| Crystal | Symmetry | Method | Computed electronic band gap [eV] | experimental value |
|---|---|---|---|---|
| Cs1 Nb3 O10 Sr2 | P4/mmm | HSE06 | 2.9 | - |
| Br4 Li1 Na1 Zn1 | I-4 | G0W0 with spin-orbit coupling | 6.3 | - |
| YAgSe2 | I41/amd | HSE06 | 1.3 | - |
| C2 O2 Rb1 | I4/mmm | r2SCAN | 3.0 | - |
| Al1 H1 S2 | Pmn2₁ | r2SCAN | 2.3 | - |
| Br3 In3 Se1 | P2₁ | HSE06 | 1.9 | - |
| BaTiTeO6 | P312 | HSE06 | 4.2 | - |
| Au1 Ba1 Bi1 Tl2 | Cmcm | HSE06 | 0.0 | - |
| gamma-Be₂(BO₃)F | - | HSE06 | 8.2 | - |
| As2 Hg3 S12 W7 | P-6 | HSE06 | 1.6 | - |
| Cs1 F1 Hg1 | P4/nmm | HSE06 | 2.4 | - |
| Al2 Hf3 | P4/mbm | r2SCAN | 0.0 | - |
| Tl2Cu2ThTe4 | C2/m | HSE06 | 1.0 | - |
| F3 Sb1 | Pnma | HSE06 | 6.3 | F3 Sb1 (Ama2): optical gap 4.3 eV (UV-vis-NIR absorption edge) |
| Br1 Cl1 | Cmcm | rev-vdW-DF2 | 1.6 | - |
| ordered Cs₀.₄Rb₀.₂Na₀.₄H | I4/mmm | HSE06 | 3.7 | - |
| B2 O6 W1 | P-3 | HSE06 | 4.1 | - |
| 3R-ZnIn₂S₄ | - | HSE06 | 1.0 | band gap 2.86 eV (300 K, direct, allowed, optical) |
| Ir2BeGe2 | P-3m1 | r2SCAN | 0.0 | - |
| Ca1 K4 O4 Zn1 | I222 | r2SCAN | 2.8 | - |
| La2 O2 Po1 | I4/mmm | HSE06 | 2.3 | - |
| MgRuSb | P4/nmm | r2SCAN | 0.0 | - |
| NbO2I | Ama2 | HSE06 with spin-orbit coupling | 1.4 | - |
| Ba2 Li7 Pd1 | R3m | PBEsol | 0.0 | - |